First-principles data

t-Te, biaxial ε<sub>∥</sub> = -1%, (0001) plane by GGA-PBEsol (remark: without LO-TO splitting) => ω<sub>max</sub>(Γ) 125 cm^-1 [observed: unstrained Te (trigonal, P3121): highest zone-centre phonon 140 cm⁻¹ (300 K, Raman scattering)]
ε-TiH2 (space group I4/mmm), +0.8% biaxial strain in the (001) plane by GGA-PBEsol => volume per atom 7.0 Å³ per atom [observed: unstrained TiH2 (I4/mmm): volume 7.25 Å³/atom (diffraction)]
Rb<sub>4</sub>Fe<sub>3</sub>HgF<sub>12</sub> (space group #166) by r²SCAN => maximum spin magnetic moment on a single atom 3.780 μ_B
Ga<sub>2</sub>BP<sub>3</sub> (space group #156) by MACE-MPA-0 (machine-learned potential) => lowest q = 0 optical phonon frequency ν<sub>opt</sub> (minus sign if imaginary) 74.35 cm^-1
SnGe2SiO8 (space group C2/m), +1% uniaxial strain along [001] by rigid-ion Morse (force field) => volume per atom 9.8 Å³ per atom
ordered Hf<sub>0.2</sub>Ti<sub>0.8</sub>N (space group #166) by PET-OMAD-S (machine-learned potential) => bulk modulus K 263 GPa
CuAlCr<sub>4</sub>S<sub>8</sub> (space group #216) by SevenNet-0 (machine-learned potential) => volume per atom 17.7 Å³ per atom
In<sub>6</sub>P<sub>3</sub>As<sub>2</sub>Sb (space group #156) by PBE0 => calculated bandgap energy 0.63 eV
MgZrF<sub>6</sub> (space group #225) by r²SCAN => calculated E<sub>g</sub> (direct) 7.422 eV
Zn<sub>6</sub>SSe<sub>2</sub>Te<sub>3</sub> (space group #156) by r²SCAN => calculated bandgap energy 0.88 eV
Sn<sub>3</sub>Bi<sub>2</sub> (space group #224), +4.5% strain applied along the [111] axis by GGA-PBEsol => calculated bandgap energy 0.00 eV
GeSe, sheet, +1.5% uniaxial strain along a shortest lattice vector by GGA-PBEsol => ionization potential 4.40 eV
ordered SnMoS<sub>1.5</sub>Te<sub>2.5</sub> (space group #6) by r2SCAN+D3(BJ) => volumetric mass density 6.121 g cm⁻³, nearest-neighbor distance averaged over all atoms 2.614 angstrom, a-axis lattice constant 5.565 angstrom, lattice parameter b 3.473 angstrom, c 16.52 angstrom, conventional unit cell angle β 98.62 deg
Ti<sub>3</sub>VO<sub>8</sub> (space group #12), +1.5% biaxial (100) strain at constant perpendicular cell length by PW91+U => calculated bandgap energy 1.25 eV
HfNbTiO6 (space group Imm2) by GGA-PBE (remark: doubtful) => magnetic moment per atom 0.11 μ_B/atom
ordered In<sub>0.6</sub>Al<sub>0.4</sub>P<sub>0.4</sub>As<sub>0.6</sub> (space group #160) by r²SCAN => directional harmonic mean hole mass ⟨1/m<sub>h</sub>*⟩⁻¹ 0.213 mₑ
wurtzite InAs (space group #186), biaxial ε<sub>∥</sub> = -1%, (0001) plane by HSE => calculated E<sub>g</sub> (direct) 0.273 eV [observed: InAs (wurtzite, P63mc): band gap 0.48 eV (nanostructure, 10 K, polarized photocurrent spectroscopy)]
Al<sub>2</sub>NP (space group #156) by PET-OMat-S (machine-learned potential) (remark: doubtful: it includes the strain energy of another functional's geometry) => E<sub>form</sub> -0.49 eV per atom
ordered ZnS<sub>0.5</sub>Se<sub>0.5</sub> (space group #115) by LDA (remark: doubtful: it includes the strain energy of another functional's geometry) => ΔE relative to P3m1 -4.16 meV per atom
Sr<sub>2</sub>Ni<sub>2</sub>O<sub>5</sub> (space group #55) by r²SCAN => maximum spin magnetic moment on a single atom 1.040 μ_B
α-SnO, biaxial ε<sub>∥</sub> = +1%, (001) plane by PBE+D3(BJ) => strain energy E<sub>s</sub> 1.505 meV per atom, mean in-plane normal stress in the tension-positive convention 1.593 GPa
antiperovskite MgCNi<sub>3</sub>, -1.6% strain applied along the [001] axis by GGA-PBE => volume per atom 11.1 Å³ per atom
Sb<sub>2</sub>O<sub>5</sub> (space group #14), biaxial ε<sub>∥</sub> = +0.8%, (100) plane by r²SCAN => a-axis lattice constant 9.743 angstrom, lattice parameter b 4.886 angstrom, c 7.265 angstrom, volumetric mass density 6.641 g cm⁻³, nearest-neighbor distance averaged over all atoms 1.945 angstrom, minimum distance from O to its nearest neighbors 1.885 angstrom [observed: unstrained Sb2O5 (C2/c): density 6.7 g/cm³]
ordered Ba<sub>0.5</sub>Sr<sub>0.5</sub>ZrO<sub>3</sub> (space group #123) by GGA-PBEsol (remark: doubtful) => volume per atom 14.3 Å³ per atom